{"formula": "W₃GeO₈", "sg": "Pmmm, orthorhombic", "xc": "r²SCAN", "mass per unit volume [g/cm3]": 9.643, "⟨d_NN⟩ [Å]": 1.935, "length of lattice vector a [Å]": 2.758, "lattice parameter b [Å]": 6.791, "c-axis lattice parameter [Å]": 6.914, "average nearest-neighbor distance at the 6-coordinate W site [Å]": 2.020}
{"formula": "VGeSi", "sg": "I4mm, tetragonal", "xc": "GGA-PBEsol", "mass per unit volume [g/cm3]": 6.270, "⟨d_NN⟩ [Å]": 2.578, "length of lattice vector a [Å]": 3.176, "c-axis lattice parameter [Å]": 7.962, "average nearest-neighbor distance at the 10-coordinate V site [Å]": 2.611}
{"formula": "Al₄SnCuO₈", "sg": "C2/m, monoclinic", "xc": "GGA-PBEsol", "mass per unit volume [g/cm3]": 4.832, "⟨d_NN⟩ [Å]": 1.880, "length of lattice vector a [Å]": 10.03, "lattice parameter b [Å]": 6.026, "c-axis lattice parameter [Å]": 5.627, "angle between the a and c axes of the conventional cell [deg]": 122.3}
{"formula": "TaRuSe4", "sg": "P21/c", "xc": "GGA-PBE", "mass per unit volume [g/cm3]": 8.327, "⟨d_NN⟩ [Å]": 2.518, "length of lattice vector a [Å]": 6.263, "lattice parameter b [Å]": 6.148, "c-axis lattice parameter [Å]": 6.193, "angle between the a and c axes of the conventional cell [deg]": 90.61}
{"formula": "WS3", "sg": "Cmce", "xc": "GGA-PBE", "mass per unit volume [g/cm3]": 4.051, "⟨d_NN⟩ [Å]": 2.230, "length of lattice vector a [Å]": 8.305, "lattice parameter b [Å]": 13.44, "c-axis lattice parameter [Å]": 8.227, "average distance from the S site to its first coordination shell [Å]": 2.287}
{"formula": "Al2SbCl", "sg": "P-6m2", "xc": "rev-vdW-DF2", "mass per unit volume [g/cm3]": 3.286, "⟨d_NN⟩ [Å]": 2.641, "length of lattice vector a [Å]": 3.510, "c-axis lattice parameter [Å]": 20.00, "average distance from the Al site to its first coordination shell [Å]": 2.671}
{"formula": "cubic perovskite cesium calcium bromide", "sg": "Pm3̄m, cubic", "xc": "r²SCAN", "mass per unit volume [g/cm3]": 3.673, "⟨d_NN⟩ [Å]": 3.094, "length of lattice vector a [Å]": 5.714, "average nearest-neighbor distance at the 6-coordinate Ca site [Å]": 2.857, "measured": "a = 5.69 Å; CsCaBr3 (Pm-3m): density 3.72 g/cm³ (Eu2+-doped)"}
{"formula": "Al₄CuAg", "sg": "P4/mmm, tetragonal", "xc": "GGA-PBE", "mass per unit volume [g/cm3]": 4.298, "⟨d_NN⟩ [Å]": 2.542, "length of lattice vector a [Å]": 4.105, "c-axis lattice parameter [Å]": 6.404, "average nearest-neighbor distance at the 10-coordinate Ag site [Å]": 2.802}
{"formula": "FePt₃", "sg": "C2/m, monoclinic", "xc": "GGA-PBEsol", "mass per unit volume [g/cm3]": 18.58, "⟨d_NN⟩ [Å]": 2.682, "length of lattice vector a [Å]": 9.071, "lattice parameter b [Å]": 2.720, "c-axis lattice parameter [Å]": 4.727, "angle between the a and c axes of the conventional cell [deg]": 100.7, "measured": "FePt3 (isoferroplatinum, Pm-3m): density 18.41 g/cm³ (calculated from X-ray cell)"}
{"formula": "Mn2PBr", "sg": "P3m1", "xc": "rev-vdW-DF2", "mass per unit volume [g/cm3]": 4.273, "⟨d_NN⟩ [Å]": 2.352, "length of lattice vector a [Å]": 3.870, "c-axis lattice parameter [Å]": 6.616, "average nearest-neighbor distance at the 3-coordinate Br site [Å]": 2.575}
{"formula": "Co", "sg": "Im-3m", "xc": "GGA-PBEsol", "mass per unit volume [g/cm3]": 9.185, "⟨d_NN⟩ [Å]": 2.401, "length of lattice vector a [Å]": 2.772, "average nearest-neighbor distance at the 8-coordinate Co site [Å]": 2.401, "measured": "a = 2.827 Å (bcc); Co (phase not stated): density 8.92 g/cm³ (wrought, probably hexagonal, highest observed)"}
{"formula": "GaIn₂P₃", "sg": "C222₁, orthorhombic", "xc": "GGA-PBE", "mass per unit volume [g/cm3]": 4.442, "⟨d_NN⟩ [Å]": 2.459, "length of lattice vector a [Å]": 5.819, "lattice parameter b [Å]": 17.38, "c-axis lattice parameter [Å]": 5.800, "average nearest-neighbor distance at the 4-coordinate P site [Å]": 2.516}
{"formula": "vanadyl phosphate", "sg": "C2/m, monoclinic", "xc": "GGA-PBEsol", "mass per unit volume [g/cm3]": 3.249, "⟨d_NN⟩ [Å]": 1.551, "length of lattice vector a [Å]": 8.893, "lattice parameter b [Å]": 6.203, "c-axis lattice parameter [Å]": 6.202, "angle between the a and c axes of the conventional cell [deg]": 104.7}
{"formula": "Ba2SrNb3O9", "sg": "P4/mmm", "xc": "GGA-PBE", "mass per unit volume [g/cm3]": 6.303, "⟨d_NN⟩ [Å]": 2.212, "length of lattice vector a [Å]": 4.103, "c-axis lattice parameter [Å]": 12.29, "average nearest-neighbor distance at the 5-coordinate Nb site [Å]": 2.048}
{"formula": "PdSe", "sg": "F-43m", "xc": "GGA-PBE", "mass per unit volume [g/cm3]": 6.644, "⟨d_NN⟩ [Å]": 2.469, "length of lattice vector a [Å]": 5.701, "shortest distance between palladium and a neighbouring atom [Å]": 2.469, "measured": "PdSe (P42/m): density 7.8 g/cm³"}
{"formula": "SnGeCO", "sg": "P3m1, trigonal", "xc": "PBE+D3(BJ)", "mass per unit volume [g/cm3]": 6.152, "⟨d_NN⟩ [Å]": 2.033, "length of lattice vector a [Å]": 3.241}
{"formula": "InYN₂", "sg": "R3̄m, rhombohedral", "xc": "GGA-PBE", "mass per unit volume [g/cm3]": 6.942, "⟨d_NN⟩ [Å]": 2.403, "length of lattice vector a [Å]": 3.445, "c-axis lattice parameter [Å]": 16.18, "average nearest-neighbor distance at the 6-coordinate Y site [Å]": 2.403}
{"formula": "InCdNH₂", "sg": "P6̄m2, hexagonal", "xc": "rev-vdW-DF2", "mass per unit volume [g/cm3]": 5.098, "⟨d_NN⟩ [Å]": 2.220, "length of lattice vector a [Å]": 3.495, "c-axis lattice parameter [Å]": 7.490, "average nearest-neighbor distance at the 6-coordinate Cd site [Å]": 2.354}
{"formula": "InSc₂N₃", "sg": "C2/m, monoclinic", "xc": "DFT-LDA", "mass per unit volume [g/cm3]": 5.997, "⟨d_NN⟩ [Å]": 2.204, "length of lattice vector a [Å]": 10.54, "lattice parameter b [Å]": 3.185, "c-axis lattice parameter [Å]": 9.039, "angle between the a and c axes of the conventional cell [deg]": 115.7}
{"formula": "cubic cadmium titanate", "xc": "GGA-PBE", "mass per unit volume [g/cm3]": 5.896, "⟨d_NN⟩ [Å]": 2.104, "length of lattice vector a [Å]": 3.885, "average nearest-neighbor distance at the 12-coordinate Cd site [Å]": 2.747, "measured": "a = 3.75 Å (diffraction); CdTiO3 (orthorhombic, Pnma): density 6.5 g/cm³ (298 K)"}
{"formula": "Ga₂RhRu", "sg": "P4/mmm, tetragonal", "xc": "GGA-PBEsol", "mass per unit volume [g/cm3]": 10.70, "⟨d_NN⟩ [Å]": 2.587, "length of lattice vector a [Å]": 4.213, "c-axis lattice parameter [Å]": 3.004, "average nearest-neighbor distance at the 8-coordinate Ga site [Å]": 2.587}
{"formula": "ordered Si₀.₅Sn₀.₅", "sg": "P6₃mc, hexagonal", "xc": "GGA-PBE", "mass per unit volume [g/cm3]": 4.371, "⟨d_NN⟩ [Å]": 2.622, "length of lattice vector a [Å]": 4.275, "c-axis lattice parameter [Å]": 7.046, "average nearest-neighbor distance at the 4-coordinate Sn site [Å]": 2.626}
{"formula": "HgK₄P₂", "sg": "R3̄m, rhombohedral", "xc": "GGA-PBEsol", "mass per unit volume [g/cm3]": 2.849, "⟨d_NN⟩ [Å]": 2.891, "length of lattice vector a [Å]": 5.608, "average nearest-neighbor distance at the 2-coordinate Hg site [Å]": 2.389, "measured": "a = 5.671, c = 26.977 Å (diffraction)"}
{"formula": "rock-salt magnesium selenide", "xc": "GGA-PBEsol", "mass per unit volume [g/cm3]": 4.242, "⟨d_NN⟩ [Å]": 2.724, "length of lattice vector a [Å]": 5.448, "average nearest-neighbor distance at the 6-coordinate Se site [Å]": 2.724, "measured": "density 4.21 g/cm³ (rock salt), a = 5.45 Å (rock-salt, 298 K)"}